First-principles data

| crystal | space group | system | method | remark | result | observed |
|---|---|---|---|---|---|---|
| NiTi | P21/m | +3.6% shear strain between [100] and [010] | GGA-PBEsol | doubtful: it relaxed to a cell whose proportions differ from the given one's by over 8%; without LO-TO splitting | top zone-centre optical mode 257 cm-1 | - |
| BiYNa2TeSe3 | Pm, monoclinic | - | r²SCAN | doubtful | electron band mass 0.25 m₀ | - |
| Fe3LiNa2O6 | C2/m, monoclinic | - | LAK | doubtful: it includes the strain energy of another functional's geometry | NaFeO2–LiFeO2 mixing energy (R-3m endmembers as reference) 16.16 meV atom⁻¹ | - |
| Al3IrHf3Si2 | P-62m, hexagonal | - | MACE-MPA-0 (machine-learned potential) | - | lowest Γ-point phonon frequency excluding acoustic modes (imaginary reported as negative) 83.96 cm-1 | - |
| Ga2TeSe | R-3m, rhombohedral | under +3% shear between [11-20] and [1-100] | r²SCAN | doubtful: the differences between the cells may be largely numerical noise or rounding | intraband plasma frequency ω_p (isotropic average) 7.219 eV; orientationally averaged ρλ figure of merit 10.44 10⁻¹⁶ Ω m² | - |
| AuGaTe2 | I-42d | - | optB88-vdW | - | E_f -0.23 eV atom⁻¹ | - |
| MnGaSn | I4mm | +1.5% biaxial strain in the (001) plane | HSE | - | total magnetic moment per atom 0.00 μB/atom | - |
| In2Al2N2PAs | Pmm2, orthorhombic | - | HISS | - | V/N 17.4 Å3/atom | - |
| AgSr2As | Fm-3m, cubic | - | PET-MAD-S 1.6 (machine-learned potential) | - | lowest Γ-point phonon frequency excluding acoustic modes (imaginary reported as negative) 78.23 cm-1 | - |
| CdLaCuGa2 | I-4m2 | - | r²SCAN | - | theoretical density 7.379 g/cm^3; average nearest-neighbor distance 2.705 Å; unit-cell parameter a 4.364 Å; unit cell dimension c 10.74 Å; mean Cd-site bond distance (CN = 4) 2.616 Å | - |
| AlZn2La3 | P4/mmm, tetragonal | - | SevenNet-l3i5 (machine-learned potential) | - | Hill shear modulus 16.03 GPa; VRH Young's modulus 43.20 GPa; stiffness matrix element C11 54.26 GPa; stiffness matrix element C12 42.76 GPa; stiffness matrix element C13 43.33 GPa; stiffness matrix element C33 57.18 GPa | - |
| rutile iridium oxide | - | [110] axis strained uniaxially by -1% | mBEEF | - | near-Fermi-level density of states (DOS, window half-width ≈ 0.2 eV) 0.474 states/eV per atom; strain-induced change in total energy 1.829 meV atom⁻¹; uniaxial stress σ (positive in tension) -4.923 GPa | - |
| Co3VS4 | P-43m, cubic | - | LDA | doubtful: it includes the strain energy of another functional's geometry | E_f -0.70 eV atom⁻¹ | - |
| manganese (Mn) | R-3m, rhombohedral | -1% biaxial strain parallel to (0001) | GGA-PBEsol | without LO-TO splitting | top zone-centre optical mode 293 cm-1 | - |
| AuPbSnI7 | P1, triclinic | - | r²SCAN | - | E_f -0.58 eV atom⁻¹ | - |
| fergusonite lanthanum niobate | - | - | HSE | - | theoretical direct band gap 5.380 eV | optical gap = 4.35 eV (from a fit that allows for excitons, at an unstated temperature, by diffuse reflectance, on a powder) |
| V2CdZnCu2O8 | C2/m, monoclinic | +3% biaxial strain parallel to (001) | r²SCAN | without LO-TO splitting | top zone-centre optical mode 828 cm-1 | - |
| Nb5Ag | P4/mmm | - | PET-OMat-S (machine-learned potential) | - | Hill shear modulus 28.32 GPa; VRH Young's modulus 79.96 GPa; stiffness matrix element C11 206.7 GPa; stiffness matrix element C12 140.4 GPa; stiffness matrix element C13 122.8 GPa; stiffness matrix element C33 182.6 GPa | - |
| In6P4SbAs | Cm, monoclinic | -3% biaxial strain parallel to (010) | r²SCAN | - | lowest Γ-point phonon frequency excluding acoustic modes (imaginary reported as negative) 32.39 cm-1 | - |
| ZrHf2N | Immm, orthorhombic | same cell size and shape as Hf2TiN | r2SCAN+SOC | - | theoretical electronic band gap 0.00 eV | - |
| SnCaF6 | Fm-3m, cubic | at 4 GPa | SG4 | - | lowest Γ-point phonon frequency excluding acoustic modes (imaginary reported as negative) -75.92 cm-1; average high-frequency dielectric constant 1.913; static refractive index n(0) averaged over directions 1.383; Δn (n_e − n_o) 0.000 | - |
| MgZrN2 | I41/amd | -3% biaxial strain in the (001) plane | r²SCAN | - | (001) out-of-plane strain 3.190 % | - |
| CsHF | C2/m, monoclinic | - | HSE | - | theoretical electronic band gap 7.24 eV | - |
| Al2GaB2N5 | R3m, rhombohedral | -0.75% biaxial strain parallel to (0001) | GGA-PBEsol | without LO-TO splitting | top zone-centre optical mode 1186 cm-1 | - |